Calculated properties

La₄Au₂CuAgAl₁₂ in I4mm, No. 107 was studied in r2SCAN meta-GGA, where its computed band gap equals 0.0 eV.
Within vdW-DF, a (11-20) slab of GaAlO₃ in R3c, No. 161 (9.8 Å thick layer) is found to have an electron affinity of 4.9 eV.
A (111) slab of diamond cubic elemental silicon (6.3 Å slab, dangling bonds saturated with H) was studied in PET-OMat-S (machine-learned potential), where its surface energy relative to the bulk and H2 molecules equals 0.060 J/m².
A (001) slab of TaW₂ in Fmmm, No. 69 (20.2 Å thick layer) was studied in DFT-LDA, where its work function equals 5.0 eV.
Within DFT (PBEsol), substitutional sulfur on the fluorine site in wurtzite lithium fluoride (1 in every 18 substituted) is found to have a substitution energy of 6.5 eV.
The (11-20) surface of BaAlSiH in P3m1 (10.8 Å film) was studied in r2SCAN meta-GGA, where its ionization potential equals 3.8 eV.
Within SevenNet-0+D3(BJ) (machine-learned potential), Ga₂AlSb₃ in P3m1, No. 156 is found to have a formation energy of -0.1 eV per atom.
Within DFT (PBEsol), substitutional indium on the tin site in AgSnSe₂ (silver tin diselenide) in R-3m, No. 166 (1 in every 7 substituted) is found to have a density of states within about 0.4 eV of the Fermi level of 0.284 states/eV per atom.
Within DFT (PBE), SnSSe in C2, No. 5 is found to have a computed widest gap near the Fermi level of 0.551 eV and a computed gap between filled and empty levels of 0.551 eV. As measured, SnSSe (alloy, P-3m1) has a band gap of 1.59 eV (nanostructure, diffuse reflectance).
Within DFT (PBE), a (110) slab of ordered MnGa₀.₅Al₀.₅ in Pmmm, No. 47 (10.9 Å thick layer) is found to have a mean distance to the nearest neighbour of 2.617 Å, a distance between the film's outermost nuclei of 9.079 Å and a shortest distance between two atoms of 2.606 Å.
Within DFT (PBEsol), a (100) slab of TiCuAl₂ in Pmn2₁, No. 31 (8.2 Å thick layer) is found to have a surface energy of 1.8 J/m².
Within DFT (PBE), a neutral K vacancy (site 2 of 3) in K6Si2O7 in P21/c (30-atom cell) is found to have a net spin moment of the cell of 1 μB and a largest spin moment on one atom of 0.117 μB.
Within r2SCAN meta-GGA, a (10-10) slab of delta-AuSn (3.8 Å thick layer) is found to have a work function of 4.5 eV.
A freestanding sheet of TaWS₄ in Pmma, No. 51 (1L) was studied in optB88-vdW, where its density of states within about 0.2 eV of the Fermi level equals 0.409 states/eV per atom.
The (10-10) surface of wurtzite CdS in P63mc (7.3 Å film) was studied in DFT (PBE), where its mean distance to the nearest neighbour equals 2.487 Å, its distance between the film's outermost nuclei equals 5.321 Å and its shortest distance between two atoms equals 2.446 Å.
Within MACE-MPA-0 (machine-learned potential), ordered GaP₀.₇₅As₀.₂₅ in Pmm2, No. 25 is found to have a volume of 22 Å³ per atom.
A (11-20) slab of Al₂CS in P3m1, No. 156 (5.2 Å thick layer) was studied in DFT (PBE), where its electron affinity equals 3.7 eV.
A (001) slab of MoAl₁₂ in Im-3, No. 204 (11.3 Å thick layer) was studied in r2SCAN meta-GGA, where its work function equals 4.1 eV.
Within DFT (PBEsol), ordered SrZr₀.₅Ti₀.₅O₃ in Fm-3m, No. 225 (remark: doubtful: it includes the strain energy of another functional's geometry) is found to have an energy of mixing from SrTiO3 and SrZrO3 in the Pm-3m structure of 0.732 meV/atom.
Within DFT (PBEsol), GeSi₃C₃Sn in R3m, No. 160 is found to have a lowest optical phonon at the zone centre (negative if imaginary) of 61.40 cm⁻¹.
Within PET-OMat-S (machine-learned potential), MnFe₂Co₄Ni₅ in Pmmm, No. 47 is found to have a shear modulus (Hill average) of 84.92 GPa, a Young's modulus (Hill average) of 218.2 GPa and a Poisson's ratio (Hill average) of 0.285.
Ru3Os in Imm2 was studied in r2SCAN meta-GGA (remark: doubtful: it includes the strain energy of another functional's geometry), where its energy of mixing from Os and Ru in the P63/mmc structure equals -7.946 meV/atom.
Within PET-OMat-S+D3(BJ) (machine-learned potential), ordered Al₀.₂₅In₀.₇₅P₀.₅As₀.₅ in Pm, No. 6 is found to have an energy of mixing from In2PAs and Al2PAs in the R3m structure of 21.58 meV/atom.
Within DFT (PBE), a (11-20) slab of CdSnPSb in R3m, No. 160 (4.4 Å thick layer) is found to have a surface energy of 0.4 J/m².
A neutral N-on-Ge antisite in Ge3Si3N8 in P-6 (28-atom cell) was studied in DFT (PBEsol), where its net spin moment of the cell equals 0.999 μB and its largest spin moment on one atom equals 0.338 μB.
The (110) surface of VNiSi in F-43m (3.8 Å film) was studied in AM05 (remark: doubtful), where its density of states within about 0.2 eV of the Fermi level equals 0.439 states/eV per atom and its spin polarisation near the Fermi level equals 52.07 %.
Li₇ZnSi₄ in R-3m, No. 166 (far configuration) was studied in SevenNet-l3i5 (machine-learned potential), where its interaction energy of the pair (negative for attraction) equals 0.039 eV.
A neutral O vacancy in TiSiN2O in Cc (30-atom cell) was studied in DFT (PBEsol), where its mean outward shift of the defect site's first shell of neighbours equals -0.214 Å and its largest shift of a host atom equals 0.291 Å.
ordered In₀.₂Ga₀.₆Al₀.₂P₀.₈As₀.₂ in Cm, No. 8 was studied in DFT-LDA, where its volume equals 21 Å³ per atom.
Within rev-vdW-DF2, a (10-10) slab of TiNb₃Ru₆Al₂ in P-3m1, No. 164 (7.5 Å thick layer) (remark: doubtful: it includes the strain energy of another functional's geometry) is found to have a surface energy of 2.9 J/m².
Within r2SCAN+SOC, ordered TaW₀.₅Mo₀.₅P₂ in Amm2, No. 38 is found to have a density of states within about 0.4 eV of the Fermi level of 0.327 states/eV per atom.
ordered Mg₀.₂₅Zn₀.₇₅S in P3m1, No. 156 was studied in HSE06@PBE, where its computed band gap equals 3.6 eV. Measurements on Mg0.25Zn0.75S (alloy, P63mc) find a band gap of 3.95 eV (film, 300 K, optical transmission).